First-principles data

Sn2NBr, sheet, +0.8% uniaxial strain in its plane, at right angles to a shortest lattice vector by HSE06@PBE → ionization potential 5.68 eV
AuScSn2O6 [Pmm2] by DFT (PBEsol) (remark: doubtful) → hole mass (harmonic mean over directions) 2.124 m_e
LaZnSbS [P4/nmm], (100) plane strained biaxially by -4.5% by r2SCAN+rVV10 → energy relative to the unstrained cell 14.84 meV/atom, mean in-plane stress, positive in tension -2.264 GPa
FeCoCuPb [F-43m] by DFT (PBE) (remark: doubtful) → density of states within about 0.2 eV of the Fermi level 0.401 states/eV per atom, spin polarisation near the Fermi level -2.09 %
K2PtC2 [P-3m1] by HSEsol → calculated smallest direct gap 1.540 eV
Y2MoN2O2 [P-6m2] by DFT (PBEsol) → energy of formation -1.90 eV per atom
CdHgSSe [P3m1] by PET-MAD-S 1.6+D3(BJ) (machine-learned potential) → shear modulus (Hill average) 14.55 GPa, Young's modulus (Hill average) 40.03 GPa, elastic constant C11 74.25 GPa, elastic constant C12 45.34 GPa, elastic constant C13 40.00 GPa, elastic constant C33 83.83 GPa
Se [P3121] by DFT (PBE) (remark: doubtful: it relaxed to a cell whose proportions differ from the given one's by over 8%) → calculated band gap 0.99 eV [experiment: band gap 1.85 eV]
antifluorite K2Te, (110) plane strained biaxially by +0.5% by DFT (PBE) → energy relative to the unstrained cell 0.164 meV/atom, mean in-plane stress, positive in tension 0.115 GPa
Ga2AlP3 [Imm2] by rSCAN (remark: doubtful) → mean electron mass 0.38 electron masses
ordered MoSe1.25Te0.75 [P3m1] by HSE06@PBE → calculated band gap 0.89 eV
CdI2-type MgBr2 by PBE+D3 → static permittivity 6.4